Cu2NiSiO5 (space group P1) by r2SCAN+U -> volume per atom 11.1 A^3/atom
CaRh6As4 (space group P-6m2), (30-31) facet by DFT (r2SCAN) -> surface formation energy 1.40 J m-2
Co2Ni2Cu (space group P-3m1) by DFT (r2SCAN) (remark: the magnetic order is undecided) -> magnetic moment 0.00 Bohr magnetons per atom
TaMo7 (space group Immm), (105) facet by DFT (r2SCAN) -> work function 3.89 eV
TbTiO3F (space group C2/m) by DFT (r2SCAN) (remark: 4f levels left out) -> calculated minimum direct band gap 4.08 eV
HgZnSeS (space group R3m) by Boltzmann equation in r2SCAN+rVV10 -> off-diagonal share of the lattice thermal conductivity at 300 K from r2SCAN Boltzmann transport 4.89 %, max/min LTC anisotropy at 300 K (DFT-r2SCAN + BTE) 2.10, minimum principal component of κph(300 K) from the BTE at the r²SCAN level 0.98 W/mK, average phonon broadening relative to mode frequency at 300 K from the BTE with the r2SCAN functional 5.35 %, average κL at 300 K (BTE, r2SCAN) 1.70 W/mK
Ba3Nb16O23 (space group Cmmm) by hybrid DFT (HSE06) -> calculated band-gap energy 0.00 eV
CaZn10Al2 (space group Fmmm) by DFT (r2SCAN) -> volume per atom 15.7 A^3/atom
HfWO4 (space group I41/amd) by Boltzmann equation in r2SCAN+U (remark: without scattering by spins) -> κL,max/κL,min (r2SCAN+U, 300 K) 1.04, lattice thermal conductivity along the least conductive direction at 300 K (r2SCAN+U) 14.62 W/mK, average lattice thermal conductivity at 300 K from the Boltzmann transport equation with r2SCAN+U 15.01 W/mK
Y2ReC2 (space group Pnma) by r2SCAN, from the Fermi surface -> direction-averaged plasma frequency 2.60 eV
Au3Cd (space group Pm-3m) by DFT (r2SCAN) -> formation enthalpy -0.15 eV per atom
NaSn (space group I41/acd) by hybrid DFT (HSE06) -> calculated band-gap energy 0.73 eV
CsPN2 (space group C2/c) by AMSET without the carriers' screening of phonons (r2SCAN's bands fitted to HSE06's, with spin-orbit coupling) -> ratio of POP to total scattering rate for holes in the pristine crystal at T = 600 K 96 %, thermoelectric power factor (PF) anisotropy ratio, best/worst axis, with hole doping optimized for the best axis (AMSET, T = 600 K) 769.5, peak thermoelectric power factor (PF) for holes along the most favorable axis calculated with AMSET at 600 K 7.0 μW/(cm K²), hole conductivity σp from AMSET (10¹⁹ holes/cm³, 600 K) 1 S/cm, hole mobility at p = 10¹⁹ cm⁻³ and 600 K (AMSET) 0.0 cm²/(V s)
Cu6Sn5 (space group C2/c), (31-4) surface by DFT (r2SCAN) -> surface formation energy 0.86 J m-2
SrNiIn4 (space group Cmcm) by r2SCAN with the coupling to phonons -> r2SCAN electronic specific heat coefficient γ, including any spin-orbit correction 7.01 mJ/(mol K²)
BaMnPF (space group P4/nmm), wavelength: 248 by hybrid DFT (HSE06) -> n(248 nm, HSE06) 2.09, birefringence at 248 nm from the HSE06 band structure 0.601
SrZnBr4 (space group I41/a) by DFT (r2SCAN) -> density 4.33 g/cm^3, E_compound − E_competing phases 17 meV atom⁻¹, atomization energy per atom 3.14 eV per atom
Lu4HfN4 (space group I4/m) by DFT (r2SCAN) -> formation enthalpy -1.76 eV per atom
CaAg4Al (space group Cmmm) by DFT (r2SCAN) -> magnetic moment 0.00 Bohr magnetons per atom
Ca4Bi2O9 (space group P-3c1) by DFT (r2SCAN) -> formation enthalpy -2.25 eV per atom
chalcopyrite ZnGeSb2 by HSEsol -> magnetic moment 0.00 Bohr magnetons per atom
Ca3Nb2O8 (space group R-3m) by hybrid DFT (HSE06) -> calculated band-gap energy 5.76 eV
K2CdSiO4 (space group Pca21) by DFT (r2SCAN) -> volume per atom 15.7 A^3/atom
Heusler ScPd2Sn by DFT (r2SCAN) -> volume per atom 17.6 A^3/atom [experimental value: volume = 17.19 Å³/atom (diffraction)]
Re2C (space group P63/mmc) by rev-vdW-DF2 -> density 18.38 g/cm^3, E_compound − E_competing phases -35 meV atom⁻¹, electronic DOS g(EF) 0.25 per eV per atom
NbBO4 (space group I41/amd), temperature: 300 by Boltzmann equation in PET-MAD, on a structure that the potential relaxed and DFT didn't -> relative coherence contribution to the lattice thermal conductivity at 300 K (BTE, machine-learned potential) 1.77 %, 4-phonon scattering normalised by total scattering for heat-transporting modes at 300 K (phonon Boltzmann equation, MLFF) 4.3 %, MLIP-BTE mean free path Λ50 at 50% thermal conductivity accumulation at 300 K 91.5 nm, a-axis lattice thermal conductivity at 300 K (BTE, machine-learned potential) 30.11 W/mK, b-axis lattice thermal conductivity at 300 K (machine-learned interatomic potential, phonon BTE) 30.11 W/mK, lattice thermal conductivity along the c axis at 300 K (BTE, MLIP) 43.05 W/mK
CuZr4S8 (space group F-43m), (100) facet by DFT (r2SCAN) -> work function 4.60 eV
Ti2C (space group Fd-3m) by phonons alone in r2SCAN, at 300 K -> electron MFP at 300 K (r²SCAN, incl. SOC correction if any) 9.5 nm, resistivity due to electron-phonon scattering at 300 K 27.23 micro-ohm cm
GdBiTe (space group P4/nmm) by DFT (r2SCAN) -> volume per atom 30.4 A^3/atom
Ni2Ge (space group Pnma) by G0W0@r2SCAN -> τe at 2 eV (G₀W₀) 7.0 fs, electron inelastic mean free path λ at 2 eV in the G0W0 approximation 4.1 nm, electron inelastic mean free path λ at 5 eV in the G0W0 approximation 1.8 nm, G0W0 hole lifetime at 2 eV 3.8 fs, hot-hole inelastic mean free path λh at 2 eV from one-shot GW 0.3 nm
Sn3O4 (space group P21/c), (100) facet by DFT (r2SCAN) -> ionization energy 5.36 eV
Tm2TeO6 (space group P42/mnm) by Boltzmann equation in r2SCAN -> off-diagonal share of the lattice thermal conductivity at 300 K from r2SCAN Boltzmann transport 2.72 %, average phonon broadening relative to mode frequency at 300 K from the BTE with the r2SCAN functional 1.49 %, average κL at 300 K (BTE, r2SCAN) 11.88 W/mK, isotropically averaged lattice contribution to the thermal conductivity for a crystallite size of 50 nm at 300 K (DFT, r2SCAN) 5.7 W/mK